DFT results

PBE predicts that a sheet of Sb2STe2 (-1.2% biaxial strain in its plane) has a harmonic average of the effective mass of holes over crystal directions of 1.013 m_e, a strain energy of 1.315 meV atom⁻¹ and an avg. in-plane σ_2D (tension > 0) of -0.550 N/m.
PBE0@PBE predicts that wurtzite ClLi has a calculated bandgap energy of 8.0 eV. Measurements on ClLi (rock salt, Fm-3m) find a band gap of 9.4 eV (mostly low-temperature values).
PBEsol predicts that Cu2O4Zn (I4_1/amd, no. 141) has a unit-cell parameter a of 5.400 Å, a mass per unit volume of 5.575 g/cm^3 and a mean nearest-neighbor separation of 1.848 Å.
PBEsol predicts that a sheet of ZrSSe (remark: doubtful) has an ionization energy of 5.8 eV.
revPBE predicts that ScVW (Imma) has a net magnetization of 0.3 Bohr magnetons per atom.
PBE+D3(BJ) gives CdI2-type HfSe2 a calculated smallest direct gap of 1.380 eV. Measurements on it find a smallest direct gap of 2.02 eV (1T, reflectivity).
PBE+U gives Ga3O6V (R3, no. 146) a unit-cell parameter a of 5.096 Å and a cell length c of 13.73 Å.
PW91 predicts that NiSi (Pmmn, no. 59) (+1.2% biaxial strain parallel to (001)) has an electronic DOS in a window of about ±0.2 eV centered on the Fermi energy of 0.294 states/eV per atom, an average electron speed at the Fermi level of 5.688 10⁵ m/s, a strain energy of 3.335 meV atom⁻¹ and an average in-plane stress (tensile positive) of 3.785 GPa.